Q: What does r²SCAN give for the neutral point defect V_Sc in AlScO3 in R3c, no. 161 (under scandium-rich conditions)?
A: The energy of formation is 13.77 eV.

Q: What does HSE give for SrLi2GeO4 in I-42m, no. 121?
A: The computed smallest direct gap is 6.11 eV.

Q: What does r²SCAN give for the neutral point defect V_N in Zr3ZnCeN6 in Cmc21, no. 36 (remark: unsure)?
A: The total magnetic moment change ΔM upon vacancy formation is 0.00 μ_B.

Q: What does r²SCAN+rVV10 give for SnZnAs2 in P-4m2, no. 115 (face: (0 0 1))?
A: The average surface energy γ_avg of the Wulff particle is 0.82 J/m2, the percentage of total facet area from the dominant form in the equilibrium morphology is 31 %, the equilibrium crystal shape (ECS) flatness is 1.2, the elongation of the equilibrium crystal shape is 1, the degree of sphericity of the equilibrium crystal habit is 0.96 and the nanoparticle formation energy (size 5 nm) is -0.087 eV/atom.

Q: What does r²SCAN give for BaY2CuO5 in Pnma?
A: The bulk elastic modulus is 132 GPa.

Q: What does r²SCAN give for Ti3H in P-3m1, no. 164?
A: The ρ_calc is 4.42 g/cm3, the energy relative to competing phases is 60 meV atom⁻¹, the E_coh per atom is 4.25 eV/atom and the density of states at the Fermi level is 0.78 per eV per atom.

Q: What does r²SCAN give for AlCoO3 in R32, no. 155?
A: The ΔEf is -2.29 eV/atom.

Q: What does r²SCAN give for YBaLiTe3 in Cmcm, no. 63?
A: The ΔEf is -1.75 eV/atom.

Q: What does r²SCAN give for SnAlTi3B3 in P-6m2, no. 187?
A: The average volume per atom is 13.1 Å³/atom.

Q: What does r²SCAN give for Ag2ZnSiO4 in Pc?
A: The E_f(V_O) at the surface is 3.37 eV.

Task: estimate the r²SCAN result for AlZr2Si2 in P4/mbm, no. 127.
Answer: average volume per atom 17.2 Å³/atom

Q: What does HSE give for BeZnSi2N4 in Pc, no. 7?
A: The computed band-gap energy is 6.08 eV.

Task: estimate the r²SCAN result for TaYNd2N4 in C2/c, no. 15.
Answer: ΔEf -1.59 eV/atom

Q: What does G₀W₀@r²SCAN give for TaSrOF5 in Pmmn, no. 59 (start: r²SCAN)?
A: The minimum direct G0W0 band gap (r2SCAN starting point) is 7.46 eV and the offset of the smallest direct gap above the band gap in G0W0 starting from r2SCAN is 0.00 eV.

Task: estimate the G₀W₀@r²SCAN (with r²SCAN's spin-orbit coupling added) result for Be3ZnCd4S8 in Pc, no. 7.
Answer: computed G0W0+SOC direct band gap 3.72 eV and computed difference between the direct and fundamental band gaps (G0W0+SOC) 0.00 eV

Task: estimate the r²SCAN result for VIr2O6 in P42/mnm, no. 136.
Answer: bulk elastic modulus 283 GPa

Q: What does HSEsol give for BeLi3Na3S4 in P63mc, no. 186?
A: The computed band-gap energy is 4.44 eV.

Task: estimate the r²SCAN result for Pd2Ba3 in R-3, no. 148.
Answer: average volume per atom 35.7 Å³/atom

Task: estimate the r²SCAN+U result for Mn3O4 in I41/amd.
Answer: bulk elastic modulus 142 GPa
In the lab, it shows a bulk modulus of 132.6 GPa (synchrotron X-ray diffraction to 7.2 GPa).

Task: estimate the r²SCAN result for Pd4SrNaSi4 in P4/mmm, no. 123.
Answer: ρ_calc 6.07 g/cm3, energy relative to competing phases 23 meV atom⁻¹, E_coh per atom 4.42 eV/atom and density of states at the Fermi level 0.41 per eV per atom

Q: What does r²SCAN give for GeTe in P42/ncm, no. 138?
A: The ρ_calc is 5.47 g/cm3, the energy relative to competing phases is 91 meV atom⁻¹ and the E_coh per atom is 3.05 eV/atom.
As measured, GeTe (R3m) has a density of 6.14 g/cm³ and a cohesive energy of 589 kJ/mol (heats of formation).

Q: What does HSE06+D3 give for Mo3W4Se24S14 in P3, no. 143?
A: The average volume per atom is 25.6 Å³/atom.

Task: estimate the r²SCAN+rVV10 result for Sc8Te7 in I4/mmm, no. 139.
Answer: highest magnetic moment on any atom 0.49 μ_B, μ_0M_s 0.00 T, absolute spin polarisation at the Fermi level 0.00 % and energy by which FM order is favored over the best competing order -26 meV per magnetic atom

Q: What does r²SCAN give for GeAs2O5 in Pbcn, no. 60?
A: The shear modulus of elasticity is 48 GPa and the modulus of elasticity is 125 GPa.

Q: What does HSE give for TiHf2O6 in Cc, no. 9?
A: The computed smallest direct gap is 4.97 eV and the computed Eg^SOC is 4.90 eV.

Q: What does r²SCAN+rVV10 give for CaSc7In8Te16 in C2/m?
A: The ΔEf is -1.00 eV/atom.

Q: What does G0W0 with spin-orbit coupling give for WNb5Li6OF35 in P1, no. 1?
A: The computed band-gap energy is 8.11 eV.

Task: estimate the DFT-LDA result for Cu16Sc6Si7 in Fm-3m, no. 225.
Answer: ΔEf -0.49 eV/atom

Q: What does r²SCAN+rVV10 give for Al7Mg2Li3Sb4Te8 in P1, no. 1?
A: The ρ_calc is 4.07 g/cm3, the energy relative to competing phases is 25 meV atom⁻¹ and the E_coh per atom is 3.39 eV/atom.

Q: What does HSE give for La2Ba3Si3O12 in Ia-3d, no. 230?
A: The computed smallest direct gap is 3.86 eV.

Task: estimate the r²SCAN result for B14O in R3m.
Answer: bulk elastic modulus 179 GPa

Task: estimate the HSE result for ReVTe2O12 in P21, no. 4.
Answer: computed band-gap energy 2.94 eV